Relaxed structures from a DFT study of interstitial N in La2O3 (Ia-3)

They can include metastable forms and reference structures, such as a clean host or a free molecule. Learned potentials proposed many of the starting structures, and made any amorphous part.

A periodic cell (La32NO48, atomic moments summing to 0.7 μB), relaxed in r2SCAN with forces of up to 0.16 eV/Å left:
81
Lattice="0 0 -11.3787 0 11.3787 0 11.3787 0 0" pbc="T T T"
La 2.877 3.181 -11.374
La 0.074 5.749 -11.366
La 8.573 8.218 -11.372
La 2.887 8.847 -11.37
La 0.059 11.376 -11.356
La 5.684 11.338 -11.349
La 8.487 2.346 -11.247
O 4.099 1.458 -10.192
O 1.608 7.151 -10.233
O 9.834 9.918 -10.195
O 7.321 4.17 -10.149
O 1.2 4.129 -9.917
O 6.897 7.242 -9.917
O 4.537 9.756 -9.887
O 10.299 1.535 -9.843
O 4.276 4.539 -9.806
O 9.966 6.839 -9.802
O 1.502 10.2 -9.769
O 7.14 1.095 -9.71
La 5.698 2.845 -8.834
La 0.036 8.53 -8.848
La 2.571 5.7 -8.545
La 8.25 5.677 -8.519
La 3.208 11.369 -8.506
La 8.921 11.363 -8.474
La 0.061 2.849 -8.188
La 5.746 8.529 -8.199
O 9.979 4.533 -7.269
O 4.263 6.877 -7.299
O 1.517 1.167 -7.242
O 6.885 4.094 -7.154
O 1.226 7.285 -7.157
O 7.199 10.22 -7.245
O 4.562 1.589 -7.117
O 10.281 9.807 -7.138
O 1.677 4.234 -6.853
O 9.857 1.473 -6.814
O 7.326 7.159 -6.842
O 4.173 9.928 -6.825
La 0.051 0.014 -5.671
La 5.742 0.02 -5.66
La 2.912 2.524 -5.652
La 8.588 3.205 -5.677
La 0.085 5.693 -5.696
La 5.711 5.689 -5.716
La 2.909 8.216 -5.686
La 8.579 8.893 -5.69
O 9.914 7.227 -4.629
O 7.343 1.487 -4.501
O 4.16 4.228 -4.503
O 1.661 9.946 -4.521
O 1.195 1.612 -4.189
O 10.281 4.154 -4.214
O 7.188 4.612 -4.214
O 4.568 7.274 -4.221
O 6.893 9.8 -4.203
O 4.305 1.193 -4.06
O 1.529 6.864 -4.101
O 9.97 10.244 -4.089
La 0.077 8.571 -3.179
La 5.82 2.886 -3.134
La 8.873 5.858 -2.982
La 2.587 0.012 -2.825
La 3.22 5.688 -2.838
La 8.236 11.377 -2.813
La 0.034 2.813 -2.539
La 5.711 8.536 -2.504
O 8.479 3.932 -1.629
O 1.449 4.517 -1.595
O 7.199 6.904 -1.605
O 4.25 10.201 -1.564
O 9.955 1.152 -1.541
O 4.565 4.093 -1.458
O 10.269 7.341 -1.479
O 1.222 9.808 -1.451
O 6.8 1.468 -1.432
O 1.618 1.475 -1.167
N 9.671 4.303 -1.099
O 4.16 7.123 -1.139
O 7.301 9.909 -1.133
La 5.802 5.637 -0.03

A periodic cell (La32NO48, charge -1), relaxed in r2SCAN with forces of up to 0.16 eV/Å left:
81
Lattice="0 0 -11.3787 0 11.3787 0 11.3787 0 0" pbc="T T T"
La 8.563 2.499 -11.371
La 2.85 3.149 -11.369
La 0.015 5.668 -11.376
La 5.707 5.665 -11.36
La 8.56 8.182 -11.357
La 2.864 8.846 -11.37
La 5.713 11.362 -11.37
O 4.139 1.446 -10.211
O 7.304 4.212 -10.202
O 1.593 7.143 -10.228
O 9.829 9.883 -10.225
O 10.25 1.571 -9.923
O 1.166 4.082 -9.919
O 6.876 7.241 -9.893
O 4.569 9.761 -9.908
O 7.17 1.14 -9.794
O 4.259 4.503 -9.78
O 9.937 6.82 -9.776
O 1.492 10.189 -9.787
La 5.721 2.822 -8.851
La 0.021 8.513 -8.848
La 2.538 5.682 -8.547
La 8.237 5.662 -8.51
La 8.881 11.348 -8.547
La 3.209 11.351 -8.529
La 0.028 2.814 -8.17
La 5.719 8.507 -8.187
O 1.499 1.105 -7.327
O 4.257 6.825 -7.274
O 7.171 10.192 -7.275
O 4.569 1.559 -7.156
O 9.955 4.508 -7.248
O 10.235 9.764 -7.152
O 6.888 4.074 -7.132
O 1.173 7.249 -7.135
O 9.737 1.431 -6.924
O 1.664 4.241 -6.923
O 7.301 7.12 -6.834
O 4.136 9.89 -6.834
La 0.007 0.015 -5.683
La 2.862 2.499 -5.686
La 8.592 3.159 -5.656
La 5.709 5.656 -5.682
La 2.861 8.174 -5.68
La 8.567 8.841 -5.692
La 5.723 11.368 -5.681
La 0.047 5.611 -5.65
O 0.439 2.361 -4.873
O 7.327 1.445 -4.512
O 4.114 4.204 -4.52
O 9.839 7.167 -4.535
O 1.609 9.827 -4.526
O 10.097 4.245 -4.161
O 4.558 7.247 -4.215
O 6.878 9.768 -4.217
O 4.316 1.111 -4.091
N 1.309 1.428 -4.133
O 7.134 4.522 -4.085
O 1.49 6.799 -4.085
O 9.928 10.208 -4.103
La 5.712 2.818 -3.172
La 0.032 8.523 -3.178
La 3.204 5.663 -2.828
La 8.857 5.716 -2.836
La 2.554 11.352 -2.849
La 8.23 11.357 -2.83
La 0.006 2.84 -2.538
La 5.704 8.518 -2.508
O 9.929 1.153 -1.584
O 1.478 4.516 -1.587
O 4.264 10.186 -1.561
O 6.87 1.567 -1.453
O 4.555 4.077 -1.451
O 7.141 6.856 -1.548
O 10.233 7.272 -1.448
O 1.186 9.755 -1.448
O 1.619 1.434 -1.084
O 9.793 4.228 -1.135
O 4.121 7.127 -1.142
O 7.301 9.895 -1.143
La 0.037 11.366 -0.006

A periodic cell (La32NO48, charge +3), relaxed in r2SCAN with forces of up to 0.47 eV/Å left:
81
Lattice="0 0 -11.3787 0 11.3787 0 11.3787 0 0" pbc="T T T"
O 4.167 1.497 -10.289
O 7.261 4.238 -10.24
O 1.536 7.294 -10.154
O 9.86 9.898 -10.185
O 10.196 1.598 -9.961
O 1.126 4.167 -9.953
O 4.512 9.796 -9.956
O 6.83 7.285 -9.932
O 7.13 1.162 -9.808
O 4.205 4.557 -9.822
O 9.878 6.797 -9.8
O 1.156 10.652 -9.209
La 5.718 2.923 -8.905
La 11.209 8.35 -8.765
La 3.646 0.048 -8.594
La 8.832 0.002 -8.537
La 2.501 5.689 -8.541
La 8.147 5.698 -8.542
La 11.236 3.007 -8.303
La 5.697 8.486 -8.198
N 1.054 10.932 -7.971
O 1.263 0.797 -7.716
O 9.886 4.58 -7.299
O 4.189 6.853 -7.273
O 7.11 10.229 -7.282
O 4.505 1.62 -7.16
O 6.833 4.11 -7.164
O 1.116 7.212 -7.127
O 10.119 9.774 -7.104
O 9.863 1.479 -6.886
O 1.547 4.089 -6.914
O 7.239 7.154 -6.854
O 4.127 9.943 -6.869
La 8.513 3.176 -5.698
La 5.67 5.696 -5.698
La 2.815 8.226 -5.699
La 8.482 8.819 -5.672
La 5.716 0.001 -5.639
La 2.888 2.57 -5.618
La -0.001 5.653 -5.644
La 11.222 11.33 -5.517
O 7.289 1.461 -4.543
O 4.062 4.212 -4.547
O 9.805 7.136 -4.526
O 1.531 9.931 -4.506
O 1.157 1.585 -4.301
O 4.502 7.286 -4.252
O 10.187 4.088 -4.236
O 6.843 9.803 -4.231
O 4.222 1.19 -4.088
O 7.129 4.53 -4.125
O 1.462 6.851 -4.109
O 9.894 10.183 -4.05
La 5.702 2.862 -3.158
La 0 8.49 -3.145
La 8.186 0.006 -2.856
La 3.168 5.7 -2.862
La 8.835 5.685 -2.854
La 2.513 0.002 -2.84
La 5.697 8.524 -2.563
La 0.002 2.886 -2.548
O 9.916 1.169 -1.625
O 1.459 4.548 -1.616
O 7.136 6.864 -1.594
O 4.229 10.19 -1.62
O 6.867 1.597 -1.485
O 4.516 4.118 -1.479
O 10.188 7.283 -1.467
O 1.173 9.791 -1.368
O 1.545 1.461 -1.167
O 9.811 4.238 -1.172
O 4.067 7.171 -1.168
O 7.294 9.926 -1.182
La 5.737 0.019 -0.096
La 11.251 0.059 -0.132
La 0.002 5.727 -0.056
La 2.906 8.796 -0.078
La 8.516 2.554 -0.02
La 2.829 3.2 -0.033
La 5.685 5.694 -0.025
La 8.515 8.215 -0.014

A periodic cell (La32NO48, charge +2, atomic moments summing to 0.8 μB), relaxed in r2SCAN with forces of up to 0.59 eV/Å left:
81
Lattice="0 0 -11.3787 0 11.3787 0 11.3787 0 0" pbc="T T T"
O 4.161 1.477 -10.259
O 7.248 4.25 -10.225
O 1.557 7.26 -10.175
O 9.83 9.917 -10.213
O 10.121 1.713 -10
O 1.136 4.147 -9.936
O 6.847 7.28 -9.915
O 4.507 9.761 -9.932
O 7.134 1.152 -9.791
O 4.208 4.545 -9.805
O 9.903 6.825 -9.781
O 1.327 10.561 -9.33
La 5.713 2.891 -8.888
La 11.264 8.431 -8.783
N 0.537 11.373 -8.557
La 3.556 0.001 -8.534
La 2.503 5.687 -8.535
La 8.172 5.692 -8.532
La 8.878 11.376 -8.537
La 11.27 2.947 -8.287
La 5.719 8.489 -8.18
O 1.312 0.79 -7.757
O 9.903 4.552 -7.29
O 4.207 6.836 -7.266
O 7.135 10.231 -7.275
O 6.849 4.095 -7.154
O 4.511 1.614 -7.132
O 1.138 7.234 -7.134
O 10.13 9.675 -7.069
O 9.829 1.463 -6.864
O 1.556 4.12 -6.891
O 7.248 7.131 -6.839
O 4.162 9.901 -6.81
La 8.526 3.169 -5.682
La 0 5.667 -5.658
La 5.676 5.672 -5.694
La 2.842 8.198 -5.68
La 8.489 8.811 -5.659
La 2.887 2.559 -5.629
La 11.275 11.304 -5.617
La 5.73 11.371 -5.632
O 7.292 1.462 -4.521
O 4.055 4.203 -4.534
O 9.807 7.138 -4.509
O 1.554 9.914 -4.525
O 1.152 1.571 -4.315
O 10.203 4.097 -4.232
O 4.525 7.262 -4.23
O 6.842 9.805 -4.204
O 4.216 1.183 -4.08
O 7.134 4.525 -4.109
O 1.464 6.844 -4.094
O 9.921 10.209 -4.081
La 5.698 2.849 -3.155
La 0.002 8.509 -3.15
La 2.495 -0.001 -2.845
La 8.206 0.002 -2.846
La 3.167 5.697 -2.842
La 8.846 5.688 -2.844
La 11.376 2.87 -2.54
La 5.691 8.533 -2.533
O 9.921 1.169 -1.609
O 1.464 4.535 -1.601
O 7.134 6.858 -1.584
O 4.214 10.201 -1.604
O 6.835 1.565 -1.485
O 4.523 4.118 -1.463
O 10.201 7.285 -1.459
O 1.147 9.811 -1.376
O 1.555 1.469 -1.167
O 9.81 4.243 -1.179
O 7.292 9.917 -1.172
O 4.056 7.181 -1.15
La 11.277 0.082 -0.07
La 2.881 8.825 -0.061
La 5.731 0 -0.047
La 8.483 2.57 -0.038
La 2.841 3.185 -0.008
La 0.004 5.716 -0.036
La 5.678 5.705 0
La 8.524 8.211 -0.005

A periodic cell (La64NO96, charge -3), relaxed in r2SCAN:
161
Lattice="-11.3787 -11.3787 0 -11.3787 0 -11.3787 0 -11.3787 -11.3787" pbc="T T T"
La -22.582 -22.584 -22.584
O -12.977 -12.863 -21.533
N -21.249 -21.25 -21.251
O -15.902 -15.475 -21.292
O -18.529 -18.22 -21.129
La -14.56 -17.073 -19.922
La -13.917 -11.38 -19.919
La -11.213 -8.697 -19.757
La -17.07 -14.23 -19.586
O -18.521 -15.889 -18.638
O -15.624 -12.56 -18.649
O -18.219 -21.128 -18.531
O -15.888 -18.638 -18.523
O -12.544 -12.988 -18.499
O -9.871 -10.314 -18.398
O -21.128 -18.53 -18.221
O -15.484 -15.609 -18.227
O -12.964 -9.953 -18.219
La -14.228 -19.584 -17.073
La -17.077 -17.077 -17.079
La -19.921 -14.561 -17.074
La -14.225 -13.899 -17.068
La -8.546 -8.878 -17.058
La -11.4 -11.375 -17.035
O -15.473 -21.29 -15.904
O -18.636 -18.521 -15.89
O -12.963 -15.614 -15.925
O -9.796 -12.867 -15.872
O -15.471 -9.923 -15.937
O -12.558 -18.646 -15.627
O -18.224 -15.485 -15.61
O -15.924 -12.963 -15.617
O -12.527 -7.284 -15.607
O -15.607 -18.226 -15.487
O -21.29 -15.904 -15.475
O -9.922 -15.937 -15.474
O -7.152 -10.227 -15.468
O -10.226 -9.801 -15.532
O -12.862 -12.577 -15.447
La -17.071 -19.92 -14.561
La -11.376 -14.236 -14.556
La -19.584 -17.071 -14.231
La -13.898 -17.067 -14.227
La -14.553 -11.378 -14.237
La -8.869 -11.386 -14.223
La -3.156 -11.371 -14.21
La -13.897 -5.688 -14.235
La -11.379 -19.919 -13.921
La -17.066 -14.225 -13.901
La -5.687 -14.234 -13.899
La -11.38 -8.537 -13.89
O -12.86 -21.533 -12.979
O -9.952 -18.218 -12.966
O -15.615 -15.924 -12.965
O -18.498 -12.545 -12.988
O -7.155 -12.549 -12.973
O -12.833 -10.228 -12.97
O -9.913 -6.856 -12.97
O -12.576 -15.447 -12.865
O -21.532 -12.978 -12.864
O -15.869 -9.798 -12.867
O -4.568 -9.818 -12.857
O -10.226 -12.97 -12.836
O -6.847 -7.285 -12.84
O -12.531 -4.108 -12.844
O -18.646 -15.624 -12.56
O -15.446 -12.864 -12.579
O -12.971 -7.156 -12.551
O -12.986 -18.499 -12.547
O -7.283 -15.606 -12.528
O -4.107 -12.843 -12.534
O -9.791 -9.925 -12.521
La -11.373 -17.034 -11.403
La -14.234 -14.554 -11.379
La -19.918 -13.919 -11.381
La -8.535 -13.89 -11.382
La -17.033 -11.402 -11.375
La -11.38 -11.383 -11.383
La -5.698 -11.382 -11.385
La -14.22 -8.872 -11.387
La -2.872 -8.853 -11.4
La -8.54 -8.208 -11.385
La -11.383 -5.7 -11.383
La -5.7 -5.682 -11.373
La -14.207 -3.158 -11.372
La -8.696 -19.756 -11.215
O -18.395 -9.872 -10.316
O -9.799 -15.531 -10.228
O -12.967 -12.835 -10.229
O -7.302 -9.922 -10.235
O -15.465 -7.153 -10.229
O -4.139 -7.143 -10.22
O -9.787 -4.31 -10.243
O -18.217 -12.965 -9.954
O -10.313 -18.397 -9.873
O -15.935 -15.472 -9.924
O -6.855 -12.97 -9.915
O -12.518 -9.793 -9.926
O -1.403 -9.764 -9.898
O -10.231 -7.303 -9.922
O -12.865 -15.871 -9.799
O -9.923 -12.52 -9.793
O -15.529 -10.228 -9.801
O -4.307 -10.244 -9.789
O -7.169 -6.856 -9.801
O -12.855 -4.57 -9.819
O -9.896 -1.405 -9.762
La -11.385 -14.222 -8.871
La -17.056 -8.547 -8.88
La -5.701 -8.537 -8.875
La -11.398 -2.876 -8.851
La -19.755 -11.214 -8.698
La -8.877 -17.058 -8.548
La -13.887 -11.382 -8.538
La -8.206 -11.384 -8.542
La -8.872 -5.702 -8.537
La -3.172 -5.688 -8.53
La -11.381 -8.541 -8.21
La -5.739 -2.805 -8.207
O -15.605 -12.527 -7.284
O -9.92 -10.234 -7.305
O -12.838 -6.848 -7.289
O -7.163 -4.545 -7.286
O -10.226 -15.468 -7.154
O -12.548 -12.972 -7.157
O -6.854 -9.8 -7.172
O -4.545 -7.285 -7.166
O -1.513 -6.769 -7.236
O -10.216 -4.14 -7.143
O -12.967 -9.913 -6.858
O -9.8 -7.17 -6.857
O -7.284 -12.84 -6.849
O -4.121 -4.22 -6.845
O -7.233 -1.514 -6.77
La -14.233 -13.898 -5.69
La -11.38 -11.384 -5.7
La -5.68 -11.372 -5.703
La -8.534 -8.873 -5.704
La -2.805 -8.205 -5.741
La -11.373 -5.698 -5.687
La -5.694 -5.695 -5.696
La -0.003 -5.724 -5.729
La -8.527 -3.173 -5.688
La -5.727 -0.004 -5.724
O -9.817 -12.857 -4.57
O -7.284 -7.165 -4.547
O -1.59 -4.224 -4.527
O -10.241 -9.788 -4.311
O -6.842 -4.123 -4.221
O -4.525 -1.591 -4.225
O -12.842 -12.532 -4.11
O -7.141 -10.219 -4.143
O -4.218 -6.844 -4.124
La -11.371 -14.209 -3.159
La -5.686 -8.529 -3.175
La -8.851 -11.399 -2.875
La -8.204 -5.74 -2.807
O -4.222 -4.526 -1.592
O -6.768 -7.235 -1.515
O -9.762 -9.897 -1.406
La -5.722 -5.728 -0.006

A periodic cell (La64NO96, charge -1), relaxed in r2SCAN with forces of up to 0.15 eV/Å left:
161
Lattice="-11.3787 -11.3787 0 -11.3787 0 -11.3787 0 -11.3787 -11.3787" pbc="T T T"
O -12.954 -12.832 -21.615
O -15.915 -15.47 -21.295
O -18.542 -18.224 -21.178
La -14.56 -17.063 -19.911
La -13.9 -11.38 -19.923
La -17.077 -14.216 -19.584
La -11.365 -8.539 -19.588
O -9.895 -10.226 -18.754
O -18.537 -15.903 -18.655
O -15.616 -12.531 -18.66
O -18.191 -21.197 -18.556
O -12.567 -12.991 -18.566
O -15.911 -18.656 -18.531
O -21.155 -18.516 -18.262
O -12.971 -9.922 -18.252
O -15.502 -15.614 -18.24
La -14.22 -19.581 -17.069
La -17.07 -17.071 -17.07
La -19.909 -14.554 -17.068
La -14.231 -13.907 -17.07
La -17.057 -11.374 -17.063
La -11.36 -11.407 -17.127
La -8.514 -8.875 -17.089
La -11.351 -5.72 -17.043
O -15.46 -21.299 -15.912
O -18.631 -18.524 -15.912
O -12.963 -15.639 -15.927
O -9.758 -12.877 -15.948
O -15.471 -9.913 -15.9
N -10.153 -9.66 -15.687
O -12.527 -18.663 -15.607
O -18.22 -15.479 -15.608
O -15.927 -12.953 -15.611
O -12.578 -7.234 -15.565
O -15.596 -18.228 -15.489
O -21.28 -15.908 -15.476
O -9.908 -15.921 -15.491
O -12.904 -12.656 -15.507
O -7.099 -10.237 -15.497
O -11.151 -10.482 -14.995
La -17.066 -19.922 -14.565
La -11.375 -14.21 -14.568
La -19.571 -17.078 -14.222
La -13.884 -17.07 -14.231
La -14.495 -11.37 -14.233
La -3.167 -11.38 -14.223
La -8.921 -11.334 -14.242
La -13.908 -5.661 -14.218
La -11.372 -19.913 -13.896
La -17.053 -14.216 -13.903
La -5.705 -14.203 -13.892
La -11.423 -8.473 -13.824
O -12.831 -21.601 -12.968
O -9.91 -18.228 -12.971
O -15.593 -15.908 -12.969
O -18.523 -12.539 -12.973
O -7.167 -12.524 -12.962
O -9.9 -6.784 -12.915
O -12.534 -15.486 -12.85
O -21.583 -12.962 -12.846
O -10.243 -12.975 -12.827
O -12.932 -10.208 -12.827
O -15.928 -9.79 -12.841
O -4.519 -9.792 -12.848
O -6.832 -7.276 -12.843
O -12.542 -4.077 -12.836
O -15.46 -12.839 -12.553
O -12.956 -18.535 -12.542
O -18.633 -15.606 -12.539
O -7.287 -15.595 -12.542
O -4.114 -12.83 -12.534
O -9.787 -9.878 -12.453
O -12.998 -7.105 -12.499
La -8.53 -19.581 -11.384
La -17.05 -17.07 -11.383
La -11.373 -17.064 -11.387
La -5.7 -17.052 -11.377
La -14.21 -14.552 -11.383
La -19.896 -13.899 -11.385
La -8.548 -13.873 -11.389
La -22.742 -11.376 -11.378
La -17.052 -11.381 -11.395
La -11.389 -11.36 -11.384
La -5.706 -11.364 -11.391
La -14.244 -8.86 -11.351
La -2.837 -8.869 -11.382
La -8.531 -8.185 -11.368
La -11.38 -5.664 -11.361
La -14.23 -3.158 -11.376
O -9.8 -15.597 -10.226
O -12.969 -12.847 -10.202
O -18.645 -9.917 -10.242
O -7.263 -9.901 -10.204
O -4.088 -7.156 -10.216
O -15.512 -7.131 -10.203
O -9.784 -4.22 -10.217
O -10.223 -18.652 -9.932
O -15.889 -15.492 -9.918
O -18.204 -12.981 -9.932
O -6.85 -12.949 -9.917
O -12.544 -9.786 -9.879
O -1.155 -9.795 -9.927
O -10.224 -7.257 -9.9
O -12.834 -15.915 -9.796
O -9.916 -12.535 -9.779
O -15.61 -10.225 -9.783
O -4.226 -10.218 -9.803
O -7.133 -6.835 -9.783
O -12.85 -4.51 -9.784
O -9.902 -1.17 -9.81
La -11.374 -14.222 -8.86
La -17.074 -8.534 -8.868
La -5.679 -8.532 -8.861
La -11.374 -2.84 -8.87
La -19.562 -11.387 -8.551
La -8.869 -17.061 -8.541
La -13.888 -11.379 -8.525
La -8.202 -11.373 -8.535
La -8.855 -5.686 -8.533
La -3.156 -5.698 -8.526
La -11.376 -8.533 -8.2
La -5.672 -2.854 -8.209
O -15.586 -12.558 -7.274
O -9.909 -10.217 -7.269
O -12.841 -6.846 -7.28
O -1.449 -6.848 -7.251
O -7.131 -4.542 -7.282
O -10.213 -4.104 -7.161
O -10.224 -15.485 -7.142
O -12.525 -12.959 -7.145
O -6.843 -9.784 -7.15
O -4.511 -7.284 -7.143
O -7.252 -1.477 -6.863
O -7.277 -12.835 -6.846
O -12.955 -9.916 -6.834
O -9.781 -7.151 -6.847
O -4.087 -4.235 -6.846
La -14.207 -13.899 -5.687
La -11.372 -11.376 -5.687
La -8.527 -8.862 -5.69
La -2.823 -8.211 -5.671
La -11.37 -5.689 -5.692
La -5.678 -5.696 -5.689
La -8.518 -3.179 -5.695
La -5.68 -0.009 -5.689
O -9.786 -12.841 -4.53
O -7.27 -7.152 -4.534
O -1.566 -4.22 -4.528
O -10.212 -9.794 -4.225
O -6.833 -4.109 -4.226
O -4.512 -1.595 -4.222
O -12.83 -12.536 -4.1
O -7.15 -10.215 -4.106
O -4.23 -6.844 -4.096
La -11.368 -14.222 -3.173
La -5.683 -8.535 -3.17
La -8.2 -5.686 -2.852
La -8.855 -11.378 -2.848
O -4.242 -4.507 -1.58
O -6.846 -7.264 -1.465
O -9.784 -9.915 -1.166

A periodic cell (La64NO96, charge +1, atomic moments summing to 1.5 μB), relaxed in r2SCAN:
161
Lattice="-11.3787 -11.3787 0 -11.3787 0 -11.3787 0 -11.3787 -11.3787" pbc="T T T"
O -12.966 -12.837 -21.636
O -15.926 -15.483 -21.301
O -18.546 -18.229 -21.177
La -13.956 -11.397 -19.969
La -14.572 -17.067 -19.915
La -17.098 -14.225 -19.598
La -11.374 -8.57 -19.586
O -18.545 -15.913 -18.652
O -15.642 -12.547 -18.664
O -18.169 -21.187 -18.569
O -12.637 -13.084 -18.62
O -9.873 -10.241 -18.63
O -15.929 -18.654 -18.531
O -12.947 -10.015 -18.299
O -21.146 -18.549 -18.242
O -15.514 -15.617 -18.243
La -11.385 -11.665 -17.344
La -19.753 -20.178 -17.218
La -14.237 -19.585 -17.07
La -17.065 -17.054 -17.068
La -11.395 -17.057 -17.075
La -19.915 -14.55 -17.068
La -14.285 -13.935 -17.068
La -11.357 -5.7 -17.039
O -15.52 -21.3 -15.909
O -18.646 -18.523 -15.932
O -12.98 -15.62 -15.906
O -9.779 -12.8 -15.919
O -15.468 -9.928 -15.907
N -10.347 -9.599 -15.738
O -12.545 -18.651 -15.613
O -18.22 -15.475 -15.601
O -15.91 -12.951 -15.603
O -12.833 -12.602 -15.581
O -11.567 -9.903 -15.619
O -15.616 -18.237 -15.473
O -21.283 -15.904 -15.473
O -9.917 -15.893 -15.49
O -7.24 -10.195 -15.526
O -12.513 -7.208 -15.513
La -17.084 -19.912 -14.552
La -11.39 -14.231 -14.56
La -14.495 -11.373 -14.253
La -13.899 -17.076 -14.218
La -19.572 -17.049 -14.219
La -8.834 -11.429 -14.18
La -3.18 -11.376 -14.226
La -13.914 -5.642 -14.231
La -11.381 -19.911 -13.905
La -17.051 -14.216 -13.894
La -5.699 -14.228 -13.9
La -11.487 -8.362 -13.642
O -12.849 -21.595 -12.972
O -9.917 -18.229 -12.971
O -15.599 -15.909 -12.955
O -18.52 -12.54 -12.967
O -7.18 -12.522 -12.988
O -12.871 -10.188 -12.88
O -15.902 -9.811 -12.853
O -4.546 -9.791 -12.852
O -9.911 -6.763 -12.897
O -12.531 -15.478 -12.844
O -21.585 -12.964 -12.838
O -10.218 -12.947 -12.848
O -6.853 -7.267 -12.841
O -12.553 -4.073 -12.833
O -15.447 -12.835 -12.563
O -9.808 -9.882 -12.611
O -12.964 -18.531 -12.539
O -18.64 -15.6 -12.535
O -7.287 -15.599 -12.546
O -4.13 -12.832 -12.542
O -13.012 -7.089 -12.452
La -8.541 -19.588 -11.389
La -17.05 -17.066 -11.371
La -11.377 -17.075 -11.383
La -5.71 -17.063 -11.384
La -14.214 -14.556 -11.376
La -19.896 -13.89 -11.391
La -8.548 -13.906 -11.368
La -17.051 -11.39 -11.401
La -11.39 -11.377 -11.357
La -5.703 -11.365 -11.383
La -2.849 -8.856 -11.393
La -8.522 -8.185 -11.364
La -14.25 -3.158 -11.383
La -14.266 -8.883 -11.339
La -11.377 -5.616 -11.331
O -9.797 -15.603 -10.219
O -12.958 -12.841 -10.213
O -18.644 -9.924 -10.24
O -7.288 -9.908 -10.228
O -4.099 -7.157 -10.204
O -15.51 -7.148 -10.216
O -9.776 -4.217 -10.207
O -10.231 -18.666 -9.917
O -15.891 -15.499 -9.905
O -18.211 -12.978 -9.923
O -6.864 -12.959 -9.932
O -12.537 -9.795 -9.9
O -1.177 -9.797 -9.931
O -10.224 -7.263 -9.912
O -12.833 -15.919 -9.786
O -9.92 -12.539 -9.796
O -15.604 -10.228 -9.795
O -4.252 -10.216 -9.815
O -7.15 -6.846 -9.786
O -12.86 -4.515 -9.79
O -9.914 -1.149 -9.778
La -11.381 -14.228 -8.853
La -17.059 -8.525 -8.895
La -11.38 -2.866 -8.913
La -5.686 -8.531 -8.849
La -19.546 -11.404 -8.567
La -8.874 -17.065 -8.544
La -13.892 -11.382 -8.518
La -8.214 -11.368 -8.534
La -8.855 -5.693 -8.514
La -3.144 -5.716 -8.518
La -11.384 -8.528 -8.198
La -5.671 -2.866 -8.203
O -15.606 -12.548 -7.265
O -9.92 -10.212 -7.275
O -12.856 -6.841 -7.277
O -7.138 -4.547 -7.265
O -6.855 -9.789 -7.155
O -1.434 -6.9 -7.235
O -10.213 -4.064 -7.15
O -10.226 -15.494 -7.145
O -12.539 -12.962 -7.15
O -4.474 -7.322 -7.127
O -7.291 -12.838 -6.857
O -7.269 -1.478 -6.859
O -12.972 -9.913 -6.84
O -9.801 -7.138 -6.841
O -4.086 -4.248 -6.85
La -14.215 -13.898 -5.69
La -11.379 -11.372 -5.686
La -5.698 -11.375 -5.693
La -8.537 -8.858 -5.689
La -5.661 -5.722 -5.689
La -8.504 -3.192 -5.687
La -5.686 -0.037 -5.685
La -2.776 -8.256 -5.647
O -9.797 -12.838 -4.53
O -7.261 -7.156 -4.534
O -1.574 -4.216 -4.534
O -10.217 -9.793 -4.229
O -6.831 -4.122 -4.229
O -4.535 -1.593 -4.226
O -12.846 -12.536 -4.102
O -7.152 -10.215 -4.11
O -4.196 -6.869 -4.107
La -11.373 -14.211 -3.17
La -5.68 -8.542 -3.176
La -8.858 -11.374 -2.851
La -8.207 -5.697 -2.852
O -4.249 -4.513 -1.593
O -6.848 -7.274 -1.469
O -9.798 -9.915 -1.171
La -11.378 -11.371 -0.013
